compound & symmetry & case & theory & remark & result & expt. \\
\hline
Hf2Si2PI & P4mm & +2% uniaxial strain along [001] & r2SCAN meta-GGA & doubtful & density of states N(E) averaged over approximately EF ± 0.2 eV 0.181 states/eV per atom & - \\
trigonal CdSiMoO6 & P312, trigonal & - & vdW-DF-C09 & without LO-TO splitting & highest phonon wavenumber at q = 0 (without LO–TO splitting) 785 cm^-1 & - \\
hexagonal Re & P63/mmc, hexagonal & [0001] axis strained uniaxially by +3% & GGA-PBE & - & lattice parameter a 2.757 Å; lattice parameter c 9.220 Å; crystallographic density Dx 20.38 g/cm^3; mean nearest-neighbor separation 2.757 Å; shortest Re–X distance (X in the first shell) 2.757 Å; maximum distance from Re to its first-shell neighbors 2.801 Å & unstrained Re (hcp, P63/mmc): density = 21.1 g/cm³ \\
tetragonal SrCaTi2O6 & I-42m, tetragonal & [110] axis strained uniaxially by -0.5% & CHGNet 0.3.0 (machine-learned potential) & - & strain energy -0.182 meV/atom; longitudinal stress in uniaxial tension (+) or compression (−) -0.500 GPa & - \\
trigonal In3GaSe3S & P3m1, trigonal & [1-100]–[0001] shear strain: +6.75% & HSE06 hybrid DFT & - & calculated minimum direct band gap 1.302 eV & - \\
orthorhombic CaGeCS & Pmm2, orthorhombic & - & GGA-PBE & - & formation enthalpy -0.08 eV atom⁻¹ & - \\
orthorhombic Mg2TlAlCl8 & Cmmm, orthorhombic & external pressure of 2 GPa & HSE06@PBE & - & calculated minimum direct band gap 3.657 eV & - \\
rhombohedral Co8Ge5Si3 & R3, rhombohedral & external pressure of 9 GPa & GGA-PBE & - & density of states N(E) averaged over approximately EF ± 0.4 eV 0.416 states/eV per atom & - \\
GeSi5N8 & I-4 & +4.5% biaxial strain in the (100) plane & optB88-vdW & - & average electron effective mass 0.82 m₀ & - \\
LaLuO3 & Pnma & at 4 GPa & PBEsol+D3 & - & calculated band gap Eg 4.07 eV & LaLuO3 (Pnma): optical gap = 5.6 eV (at an unstated temperature, on a single crystal) \\
monoclinic K2Sb4S7 & C2/c, monoclinic & - & r2SCAN meta-GGA & - & average electron effective mass 0.68 m₀ & - \\
SnSiO4 & P-3m1 & - & MACE-MPA-0 (machine-learned potential) & - & bulk modulus K 90 GPa & - \\
ZnTi2P2Cl2 & Cm & - & GGA-PBEsol & - & crystallographic density Dx 3.667 g/cm^3; mean nearest-neighbor separation 2.390 Å; lattice parameter a 13.60 Å; b 3.378 Å; lattice parameter c 5.862 Å; lattice parameter β (conventional cell) 98.62 degrees & - \\
cubic Cu2O & Pn-3m, cubic & under biaxial strain of +3% in the (111) plane & PBE0 & doubtful: it includes the strain energy of another functional's geometry & strain energy 6.261 meV/atom & - \\
rhombohedral LiAgTa2O6 & R3, rhombohedral & under biaxial strain of -0.5% in the (0001) plane & GGA-PBEsol & - & average electron effective mass 0.87 m₀ & - \\
cubic Rb4Ca3CdCl12 & Im-3m, cubic & [001] axis strained uniaxially by -0.75% & HSE06@PBE & - & calculated minimum direct band gap 6.239 eV & - \\